Computed values

r2SCAN predicts that trigonal Bi₂Sc₃Hf₄N₆ (#164) has an atomic volume of 14.8 Å³/atom. r2SCAN predicts that orthorhombic CoPd (#63) has an atomic volume of 13.1 Å³/atom. r2SCAN gives KLiCuPO4 (P32) an atomic volume of 13.1 Å³/atom. r2SCAN+rVV10 predicts that hexagonal Pt₂PbBi (#187) has an atomic volume of 22.4 Å³/atom. r2SCAN predicts that rhombohedral Sr₂InRuO₆ (#148) has an atomic volume of 13.0 Å³/atom. r2SCAN gives monoclinic NdYB₂N₄ (#5) an atomic volume of 11.7 Å³/atom. r2SCAN+D4 predicts that monoclinic Bi₂SeS₂ (#12) has an atomic volume of 28.1 Å³/atom. r2SCAN predicts that gamma-Co₂Zn₁₁ has an atomic volume of 13.3 Å³/atom. As measured, Co2Zn11 (I-43m) has a volume of 13.86 Å³/atom (296 K, diffraction). r2SCAN predicts that orthorhombic RbY₂₀Ge₁₈Te₂ (#65) has an atomic volume of 24.3 Å³/atom. r2SCAN predicts that orthorhombic Na₃OF (#62) has an atomic volume of 14.5 Å³/atom. HSE06 predicts that tetragonal ordered In₀.₇₅Al₀.₂₅As (#121) has an atomic volume of 26.9 Å³/atom. PBE0 gives orthorhombic BaY₂SiO₃N₂ (#69) an atomic volume of 13.2 Å³/atom. r2SCAN+U predicts that CdFe15TiGe7O32 (Cm) has an atomic volume of 10.9 Å³/atom. r2SCAN gives CsZr3ON3 (Pmn21) an atomic volume of 14.4 Å³/atom. HSE06 predicts that hexagonal Cs₃K₃Ge₄O (#186) has an atomic volume of 35.3 Å³/atom. HSEsol gives triclinic Mg₁₁GaSe₈S₄ (#1) an atomic volume of 24.6 Å³/atom. r2SCAN gives tetragonal LiBS₂ (#122) an atomic volume of 14.8 Å³/atom. r2SCAN predicts that trigonal BaBeGeO₄ (#159) has an atomic volume of 13.8 Å³/atom. r2SCAN predicts that tetragonal LaNiPdP₂ (#129) has an atomic volume of 16.6 Å³/atom. r2SCAN predicts that rhombohedral Mg₃TeO₆ (#148) has an atomic volume of 11.0 Å³/atom. r2SCAN+U predicts that rhombohedral Mo₁₇O₂₄ (#148) has an atomic volume of 11.9 Å³/atom. PBE0 predicts that Li3TaO4 (Pmn21) has an atomic volume of 11.2 Å³/atom. Experimentally, Li3TaO4 (C2/c) has a volume of 9.43 Å³/atom (293 K, diffraction). r2SCAN gives trigonal BaAc₂Al₂TiO₉ (#156) an atomic volume of 11.9 Å³/atom. r2SCAN gives cubic LiBaF₃ (#221) an atomic volume of 12.6 Å³/atom.